DFT-PBEsol run on Na2MgGeO4 (C2/m), -3% (001) biaxial strain finished: energy relative to the unstrained structure = 16.78 meV atom⁻¹, mean in-plane stress (negative in compression) = -8.976 GPa
MS2 run on Sn4ZnS5 (I4/mmm), under 3 GPa finished: theoretical band gap Eg = 0.00 eV
GFN1-xTB (tight binding) run on BP (Fm-3m) finished: DOS within ~0.2 eV of EF = 0.385 states/eV per atom, average Fermi velocity = 11.15 10⁵ m/s, energy relative to zinc blende = 957.6 meV atom⁻¹
DFT-PBE run on Pb2FeNbO6 (Pmm2) finished: density = 7.444 g/cc, mean nearest-neighbour distance = 1.994 Å, lattice parameter a = 3.864 Å, b = 7.843 Å, c-axis lattice parameter = 4.852 Å, avg. NN distance at the Pb site (12 neighbors) = 2.966 Å [observed: PbNb0.5Fe0.5O3 (alloy, rhombohedral perovskite, R3m): density 8.47 g/cm³ (ceramic, 298 K, X-ray density, X-ray diffraction)]
DFT-PBE run on Ti7Cu3Al4 (P4mm), -3% biaxial strain in the (001) plane finished: out-of-plane strain normal to (001) = 3.358 %
SevenNet-l3i5 (machine-learned potential) run on Sn2GeSi3N8 (Pm) finished: K0 = 164 GPa
DFT-PBEsol run on ordered In0.5Ga0.5Sb (P3m1), -2% (0001) biaxial strain finished: out-of-plane strain normal to (0001) = 1.014 %
DFT-PBE run on hcp Mg finished: DOS within ~0.2 eV of EF = 0.427 states/eV per atom
MACE-MPA-0 (machine-learned potential) run on Na2NbBiO6 (R-3) finished: volume = 13.1 Å3/atom
DFT-HSE06 run on cubic perovskite SrTiO3, using the BaTiO3 cell parameters finished: theoretical minimum direct band gap = 3.409 eV [observed: unstrained SrTiO3 (perovskite, Pm-3m): smallest direct gap 3.75 eV (ellipsometry)]
PBE+D3(BJ) run on Ga4TeSe2S (R3m) finished: volume = 24.8 Å3/atom
DFT-PBEsol run on ordered IrGe0.25Si0.75 (Pm), using the Pt4GeSi3 cell parameters finished: mean nearest-neighbour distance = 2.431 Å, avg. NN distance at the Ir site (10 neighbors) = 2.698 Å
HSE06@PBE run on CdHg2Te3 (C2), uniaxially strained by +1.5% along [100] finished: theoretical minimum direct band gap = 1.357 eV
DFT (LDA) run on orthorhombic tridymite (SiO2) (C222_1) finished: me* = 0.66 m_0 [observed: SiO2 (amorphous): electron mass 0.5 m_e (film, tunnelling effective mass, thermally grown thin oxide, Fowler-Nordheim tunnelling)]
DFT-r2SCAN run on CuPd2AuSn2 (P-3m1), under 5 GPa finished: volume = 16.5 Å3/atom
DFT-PBEsol run on CaMn3Te4 (P-3m1) (remark: not the ground state) finished: E_form = -0.37 eV atom⁻¹